Calculated properties

Crystal & Space group & Case & experiment & Functional & Remark & Result \\
\hline
Zn₂HfZrO₆ & #225 & - & - & GGA-PBE & without LO-TO splitting & highest phonon wavenumber at q = 0 (without LO–TO splitting) 886 cm^-1 \\
TiN & - & +1.5% biaxial strain in the (001) plane & unstrained TiN (Fm-3m): volume = 9.51 Å³/atom (diffraction) & r²SCAN & - & volume 9.7 Å^3/atom \\
L12 TiZn3 & Pm-3m & - & a = 3.94 Å (cubic) & GGA-PBEsol & - & a-axis length 3.860 Å; crystallographic density Dx 7.047 g/cc; average nearest-neighbor distance 2.729 Å \\
Na₃ScF₂Cl₄ & #139 & - & - & WC & - & calculated band gap 4.23 eV \\
WVSi₄ & #141 & - & - & MACE-MPA-0 (machine-learned potential) & - & stiffness matrix element C44 153.7 GPa; Poisson's ratio (Voigt–Reuss–Hill average) 0.234; longitudinal wave speed cL in a polycrystal 7.762 km s⁻¹; polycrystalline transverse sound velocity 4.574 km s⁻¹; elastic Debye temperature θD 639.1 K \\
YSc₂InN₄ & #10 & - & - & HSE & - & calculated band gap 1.86 eV \\
InGaAlN₃ & #156 & +2.4% uniaxial strain along [0001], other dimensions held & - & HSE06@PBE & - & calculated lowest direct bandgap 1.719 eV \\
Fe₂Co₄InSb & #166 & +6.75% shear strain between [11-20] and [1-100] & - & GGA-PBE & - & total magnetic moment per atom 1.40 μB per atom \\
GeBi₂Sb₂I₂ & #166 & - & - & HSE & - & calculated lowest direct bandgap 0.429 eV \\
SnC₇ & #25 & at 2 GPa & - & GGA-PBEsol & - & volume 7.7 Å^3/atom \\
alpha-quartz SiO₂ & - & +2.4% biaxial strain in the (0001) plane & - & PW91 & doubtful & mh* (harmonic average over directions) 3.382 mₑ \\
CdI2-type HfS₂ & - & - & band gap = 2.02 eV (300 K, transmittance and thermoreflectance) & HSE06@PBE & - & calculated band gap 1.75 eV \\